Benchmark for C14H14B2N2NiO8S4 (P-1)

Volume: calculated: r²SCAN+rVV10 10.62 Å³/atom | measured: 11.35 Å³/atom (298 K, diffraction)